First-principles data

| crystal | symmetry | system | experiment | method | remark | mean atomic volume [Å3/atom] |
|---|---|---|---|---|---|---|
| Y2Pd3ZnSi4 | P-4m2 | under biaxial strain of +2% in the (001) plane | - | PET-OMAD-S (machine-learned potential) | - | 17.0 |
| GeAsSe | Pnna | - | volume = 24.94 Å³/atom (diffraction) | r²SCAN+D3(BJ) | - | 25.6 |
| InGa5Te3Se3 | Cm | - | - | rev-vdW-DF2 | - | 28.7 |
| bunsenite (NiO) | - | under biaxial strain of +0.8% in the (001) plane | unstrained NiO (Fm-3m): volume = 9.11 Å³/atom (diffraction) | r2SCAN | not the ground state | 9.3 |
| CaCu2O3 | Pmmn | under biaxial strain of -0.5% in the (001) plane | - | HSE06 | - | 12.3 |
| ordered Cd0.8Zn0.2O | R3m | at a pressure of 8 GPa | - | PBEsol | - | 14.4 |
| BaSbO3 | Pm-3m | at a pressure of 2 GPa | - | vdW-DF2 | - | 16.2 |
| ordered Mg2Hf0.5Ti0.5O4 | P-1 | - | - | r2SCAN | - | 12.1 |
| Mg2HgBeTe4 | P3m1 | - | - | r2SCAN | - | 31.4 |
| CdI2-type YbI2 | P-3m1 | - | - | r²SCAN+rVV10 | - | 39.1 |
| Pt3ZnPbSb | Amm2 | - | - | r2SCAN | - | 19.8 |
| HfMoCN | R3m | - | - | r2SCAN | - | 11.1 |
| β-CuCNS | R3m | under uniaxial strain of -1.6% in the [11-20] direction | unstrained CuCNS (Pbca): volume = 16.53 Å³/atom (diffraction) | MACE-MPA-0 (machine-learned potential) | - | 17.8 |
| Sr4CaZn | P4/mmm | under biaxial strain of -2.4% in the (001) plane | - | PBEsol | - | 40.5 |
| CrTi2HfN4 | R3m | - | - | PBEsol | - | 9.6 |
| ordered WTe1.75S0.25 | Pm | under biaxial strain of -1.5% in the (001) plane | - | r²SCAN+D3(BJ) | - | 24.7 |
| Lu3MoO | R-3c | - | - | r2SCAN | - | 19.2 |
| ordered Hf0.5Ti0.5O2 | P-42_1m | under biaxial strain of +1% in the (001) plane | - | r2SCAN | - | 11.6 |
| La2W2C3 | C2/m | - | - | SevenNet-l3i5 (machine-learned potential) | - | 17.3 |
| TaMo | Fd-3m | - | - | LDA | - | 16.0 |
| Ba2InBiO6 | Fm-3m | - | - | PBEsol | - | 15.1 |
| BaSrPt2Ga3 | Cm | - | - | PET-OMat-S (machine-learned potential) | - | 23.5 |
| La2TiZnAs2O2 | P-4m2 | under uniaxial strain of +1.5% in the [100] direction | - | PBEsol | - | 18.7 |
| KBiCl6 | R-3m | - | - | HSE06 | - | 35.1 |